Computed values

Formula; Symmetry; experiment; Method; Cell volume per atom [Å³ per atom]
CuLu₃SiS₇; P6₃, hexagonal; -; r2SCANh; 19.3
LuTlTeSe; R3m, rhombohedral; -; r2SCAN+rVV10; 30.3
ordered Sr₀.₇₅Ca₀.₂₅O; Pm3̄m, cubic; -; r2SCAN meta-GGA; 16.4
W₂Ta₂HfC₅; P6₃/mmc, hexagonal; -; r2SCAN meta-GGA; 11.1
GaMnSi; P4/nmm, tetragonal; -; r2SCAN meta-GGA; 14.1
InAlS3; R-3; -; r2SCANh; 19.5
VSb; Pnma, orthorhombic; -; DFT (PBEsol); 18.2
Cu₆GdO₈I; Fm3̄m, cubic; -; r2SCAN meta-GGA; 12.5
MgAlO₅P; C2/m, monoclinic; -; r2SCAN meta-GGA; 11.3
Zr2CN; R-3m; -; r2SCAN meta-GGA; 12.6
KSc2F7; Cmmm; -; DFT (PBE); 14.5
FeRbF₄; Pbcm, orthorhombic; volume = 15.10 Å³/atom (diffraction); r2SCAN+rVV10; 14.9
CaNiSe₂O₆; C2/c, monoclinic; -; r2SCAN+U; 15.8
Na2LaIO6; R-3; -; r2SCAN+rVV10; 13.7
SnNiCa; I4₁md, tetragonal; -; r2SCAN meta-GGA; 23.4
K2MgC4; P42/nnm; -; r2SCAN meta-GGA; 21.9